Simulation summary

WC predicts that MgCdSnSiO6 [R3] has a calculated largest eigenvalue gap in the neighborhood of the Fermi level of 2.380 eV and a calculated E_LUMO − E_HOMO of 2.380 eV.
PBEsol0 gives a neutral O vacancy (next to 1 Ge, 1 Si and 1 Sn) in Sn2SiGeO8 [Immm] (24-atom cell) (remark: doubtful) a calculated largest eigenvalue gap in the neighborhood of the Fermi level of 3.322 eV.
HSE06@PBE gives SrBaF2I2 [P21/m, no. 11] a calculated largest eigenvalue gap in the neighborhood of the Fermi level of 5.069 eV and a calculated E_LUMO − E_HOMO of 5.069 eV.
PBE0@PBE gives PbSi4C5 [I-4, no. 82] a calculated largest eigenvalue gap in the neighborhood of the Fermi level of 3.412 eV and a calculated E_LUMO − E_HOMO of 3.412 eV.
PW91 predicts that ZnK6S4 [P63mc, no. 186] has a calculated largest eigenvalue gap in the neighborhood of the Fermi level of 2.234 eV and a calculated E_LUMO − E_HOMO of 2.234 eV.
PBE predicts that MoTiBa3O8 [R3m, no. 160] has a calculated largest eigenvalue gap in the neighborhood of the Fermi level of 2.705 eV and a calculated E_LUMO − E_HOMO of 2.705 eV.
HSE06 predicts that Fe(Si) (site 1 of 2) in ScSi2NbO8 [I-4m2, no. 119] (site fraction 1/6) has a calculated largest eigenvalue gap in the neighborhood of the Fermi level of 2.246 eV, a calculated E_LUMO − E_HOMO of 0.000 eV, a total spin moment per cell of 4 μ_B and a largest local magnetic moment (spin contribution) of 3.434 μ_B.
HSE06@PBE predicts that neutral Ga(Al) in Al3GaN4 [P-43m, no. 215] (supercell of 32 atoms) has a calculated largest eigenvalue gap in the neighborhood of the Fermi level of 4.632 eV and a calculated E_LUMO − E_HOMO of 4.632 eV. Experiment gives Al3GaN4 (alloy, P63mc) a band gap of 5.2 eV (film, doped, 295 K, photoluminescence).